Computed values

1. TbCu2In (No. 225): r²SCAN volume per atom 17.9 Å^3/atom [experimental value: volume 18.10 Å³/atom (diffraction)]